Computed values

| crystal | symmetry | measured | theory | result |
|---|---|---|---|---|
| V2TaSn intermetallic | Cmcm, orthorhombic | - | HSE | lowest optical phonon at the zone centre (negative if imaginary) 69.30 cm⁻¹ |
| CsZnCdBO3Cl2 | R3 | - | HSE06+BSE | binding energy of the lowest direct exciton 1.137 eV; energy of the lowest bright exciton 4.239 eV; refractive index at 589 nm with excitons 1.698 |
| 3R-WSe2 | R3m | WSe2 (P63/mmc): volume 20.15 Å³/atom (diffraction) | PET-OMAD-S+D3(BJ) (machine-learned potential) | volume 19 Å³/atom |
| InGa3PAs3 | Pmm2 | - | vdW-DF3-opt1 | formation energy -0.3 eV/atom |